C14H18N4O2S2Si (C2): calculated and measured properties

Volume
- calculated, r2SCAN+rVV10: 10.22 Å³/atom
- experiment: 10.72 Å³/atom (173 K, diffraction)